crystal, symmetry, method, theoretical band gap [eV], measured
MgNb2O6, P-31m, HSE06, 4.8, "MgNb2O6 (Pbcn): optical gap 4.2 eV (single crystal, 15 K, optical absorption edge)"
Sn14Te13S, R-3, HSEsol, 0.0, -
HgBeS2, I-42d, DD-r²SCANH with spin-orbit coupling, 2.8, -
TlAgSe2, Pna21, HSE06, 0.1, TlAgSe2 (phase not stated): band gap 0.72 eV
Ca15PoS14, P63/mmc, HSE06, 0.9, -
PbGe2O6, P-31m, HSE06, 1.8, -
BaCaGeO4, Pnma, r²SCAN+rVV10, 4.0, -
KSr4GdYAl(BO3)6, P1, HSE06, 6.7, -